r²SCAN run on intermetallic La3Ni2Zn7 (R-3m) finished: states at the Fermi level per eV per atom of its element (La 5d) = 0.78, states at the Fermi level per eV per atom of its element (La 4f) = 0.11, states at the Fermi level per eV per atom of its element (Ni 3d) = 0.47, states at the Fermi level per eV per atom of its element (Zn 3d) = 0.009
r²SCAN run on NaInF4 (P31) finished: electron mass (in the ab plane) = 0.53 m_e, electron mass (along c) = 0.54 m_e
r2SCAN+rVV10 run on ordered YTe0.75Se0.25 (Cmmm) finished: resistivity times mean free path along worst axis = 40.4 ×10⁻¹⁶ Ω m²
r²SCAN run on Rb2BaOsO4 (I-4) finished: energy above hull = 34 meV/atom, cohesive energy = 4.64 eV/atom, density = 6.15 g/cm³, formation energy with spin-orbit coupling = -1.765 eV/atom
r2SCAN+rVV10 shifted to the HSE06 gap run on C20H11Br2NO2 (P-1) finished: refractive index at long wavelengths = 1.95, electronic permittivity = 3.79, refractive index at 589 nm = 2.09, birefringence at long wavelengths = 0.571, birefringence at 589 nm = 0.719, onset of direct absorption at 1 per μm = 2.58 eV
r²SCAN run on intermetallic Ti6CoIn2 (P-62m) finished: largest spin moment within a sphere = 0.87 μB
r²SCAN run on tantalum arsenide (TaAs) (I41md) (remark: metallic, and in good metals electrons carry most of the heat) finished: bulk over shear modulus = 1.80, longitudinal sound speed = 5.17 km/s, transverse sound speed = 2.92 km/s, mean sound speed = 3.25 km/s, Debye temperature = 374 K, minimum lattice thermal conductivity = 0.91 W/(m K)
r²SCAN run on intermetallic Sc3RhGa5 (P-62m) finished: electrons per atom (filled shells, Sc 3d) = 1.8, band centre from the Fermi level (filled shells, Sc 3d) = -1.79 eV, electrons per atom (filled shells, Rh 4d) = 8.4, band centre from the Fermi level (filled shells, Rh 4d) = -2.56 eV, electrons per atom (filled shells, Ga 4s) = 1.0, band centre from the Fermi level (filled shells, Ga 4s) = -6.88 eV
r²SCAN run on silver rhodium fluoride (AgRhF4) (Cmmm) finished: nearest neighbours (Rh–F) = 1.97 Å, nearest neighbours (Ag–F) = 2.35 Å
r²SCAN run on Ca3Pt4In7 (C2/m) finished: plasma frequency = 3.83 eV, rms Fermi velocity = 5.64 ×10⁵ m/s, resistivity times mean free path = 20.2 ×10⁻¹⁶ Ω m², lowest plasma frequency = 3.11 eV, highest plasma frequency = 4.87 eV, resistivity times mean free path along best axis = 13.1 ×10⁻¹⁶ Ω m²
r2SCAN shifted to the HSE06 gap run on RbNaSeO3 (P-3m1) finished: refractive index at long wavelengths = 1.69, electronic permittivity = 2.86, refractive index at 589 nm = 1.72, birefringence at long wavelengths = 0.116, birefringence at 589 nm = 0.126, Abbe number = 42
r²SCAN run on TiP4O12 (C2/c) finished: hole mass (along b) = 6.8 m_e, hole mass (along [101]) = 12 m_e, hole mass (at 10° from [10−1]) = 26 m_e
r²SCAN run on NiIr (R-3m) finished: unscreened plasma energy of free electrons = 6.36 eV, least unscreened plasma energy over polarisations = 5.41 eV, plasmonic quality −ε1/ε2 at 633 nm = 0.77, sunlight absorbed by an opaque piece = 22 %, daylight through a 10 nm film = 13 %, width of hyperbolic range = 0.00 eV
r²SCAN run on HfZrInC (P-6m2) finished: states at Fermi level with spin-orbit coupling = 0.25 per eV per atom
r2SCAN+rVV10 run on intermetallic In12SnBi7 (R-3) finished: electrons per atom (filled shells, In 5s) = 1.3, band centre from the Fermi level (filled shells, In 5s) = -4.73 eV, electrons per atom (filled shells, In 5p) = 1.7, electrons per atom (filled shells, Sn 5s) = 1.7, band centre from the Fermi level (filled shells, Sn 5s) = -6.44 eV, electrons per atom (filled shells, Sn 5p) = 2.2
r2SCAN shifted to the HSE06 gap run on sodium silver hafnium fluoride (NaAgHfF6) (P-31c) finished: refractive index at 589 nm (across c) = 1.50, refractive index at 589 nm (along c) = 1.48
r²SCAN run on Sr2Rh (Pnma) finished: unscreened plasma energy of free electrons = 2.70 eV, least unscreened plasma energy over polarisations = 2.36 eV, lowest plasmon = 6.48 eV, plasmonic quality −ε1/ε2 at 633 nm = 0.02, sunlight absorbed by an opaque piece = 49 %, daylight through a 10 nm film = 33 %
HSE run on potassium europium bromide (KEuBr3) (Cmcm) finished: computed least direct gap = 3.22 eV
r2SCAN+rVV10 run on Ga2GeTe4 (I-4) finished: electron mass (in the ab plane) = 0.34 m_e, electron mass (along c) = 0.92 m_e
r²SCAN run on Sr2Pd3CuZn4 (P-4m2) finished: resistivity times mean free path along worst axis = 27.7 ×10⁻¹⁶ Ω m²
r²SCAN run on intermetallic CaMgHgPb (F-43m) finished: states at Fermi level with spin-orbit coupling = 0.05 per eV per atom
r²SCAN run on KEuGe2O6 (C2/c) finished: volume = 14.9 Å³/atom; vs measured: volume 14.78 Å³/atom (293 K, diffraction)
HSE run on Ca4C3S (P1) finished: computed least direct gap = 0.23 eV, computed band gap with spin-orbit coupling = 0.23 eV, computed least direct gap with spin-orbit coupling = 0.24 eV
r²SCAN run on intermetallic Sc3ZrPt12 (P4/mmm) finished: formation energy = -1.13 eV/atom